DFT results

crystal; space group; case; method; remark; result; experimental value
Lu₁₅In₄HfN₂₀; R3m, no. 160; compare: mixture; PBEsol; -; "volume calculated with the PBEsol functional 12.81 A^3/atom; E_f (PBEsol) -1.517 eV per atom"; -
Nb2W2O11; C2/m; -; HSE06; -; "calculated Eg (direct) 4.13 eV; calculated band-gap energy (incl. SOC) 3.25 eV"; -
MnSi₂; Fddd, no. 70; -; r2SCAN; -; "largest site-resolved magnetic moment 1.56 Bohr magnetons; spontaneous magnetization 0.00 T; absolute spin polarisation at the Fermi level 0.00 %; FM stabilisation energy against the most favourable competing order -13 meV per magnetic atom"; -
monoclinic Sr₂MnMoO₆; -; -; r2SCAN+U; -; bulk elastic modulus 136 GPa; -
CaMg₂; P6₃/mmc, no. 194; -; r2SCAN; -; cell volume per atom 28.3 A^3/atom; volume 28.74 Å³/atom (293 K, diffraction)
YPb₂Sn; Cmcm, no. 63; -; r2SCAN; -; "volumetric mass density 9.00 g cm⁻³; E_coh 3.66 eV per atom; density of states at the Fermi level 0.442 per eV per atom"; -
NaHfO(AsO₄); Pna2₁, no. 33; (201)-oriented surface; r2SCAN; -; surface energy per unit area 0.99 J/m^2; -
Ca4PbS5; I4/m; -; r2SCAN+rVV10; -; ΔHf -2.11 eV per atom; -
NaMn₂V₂(PO₄)₃; C2/c, no. 15; -; r2SCAN+U; -; bulk elastic modulus 119 GPa; -
Cu₇O₈; C2/m, no. 12; -; r2SCAN+U+rVV10; -; "volumetric mass density 6.02 g cm⁻³; density of states at the Fermi level 0.139 per eV per atom"; -
Sc₇Ta₂N₇; R3m, no. 160; -; r2SCAN; -; "volumetric mass density 6.50 g cm⁻³; energy above the convex hull of competing phases 73 meV/atom; E_coh 6.69 eV per atom; density of states at the Fermi level 0.19 per eV per atom"; -
LaAgBi10Ta4O28; P1; (011) surface; r2SCAN; -; surface energy per unit area 0.69 J/m^2; -
CaTe3; C2/m; -; r2SCAN+rVV10; -; cell volume per atom 34.6 A^3/atom; -
Hg₃CdTe₂S₂; C2, no. 5; -; r2SCAN+rVV10; -; calculated E_gap 0.00 eV; -
CaMgBiI; R3̄m, no. 166; neutral iodine vacancy; r2SCAN+rVV10; -; net magnetic moment of the vacancy supercell relative to the pristine supercell 1 Bohr magnetons; -
NiCu₂Be₂; P4/mbm, no. 127; -; r2SCAN; -; net spin moment 0.00 μB per atom; -
KSr2Ca2N2ClF2; R3m; (0001) surface; r2SCAN; may be polar; surface energy per unit area 0.61 J/m^2; -
Li2HfNb6O11; P-3m1; -; r2SCAN0; -; calculated E_gap 1.93 eV; -
Li₂HoYTe₄; P2/m, no. 10; -; the study of doping limits (r2SCAN+rVV10, against HSE06's band edges); -; n-type doping limit (E_CBM − EF) -0.71 eV; -
γ-MoC; P-6m2; interstitial H; r2SCAN; -; "interstitial hydrogen binding energy -0.55 eV; ΔV_rel(H_i) 2.5 Å³; difference in total cell magnetic moment (with minus without one interstitial H atom) 0.00 Bohr magnetons"; -
KLa2PTe2; P-3m1; -; r2SCAN+rVV10; -; net spin moment 0.00 μB per atom; -
CrB-type HfAl; Cmcm, no. 63; (011)-oriented surface; r2SCAN; -; surface energy per unit area 2.04 J/m^2; -
PdAl₂; Im3̄m, no. 229; -; r2SCAN; -; bulk elastic modulus 121 GPa; -
KMgAl₃TiSi₂O₁₂; C2, no. 5; -; r2SCAN; -; "rigidity modulus 40 GPa; Young's modulus of elasticity 101 GPa"; -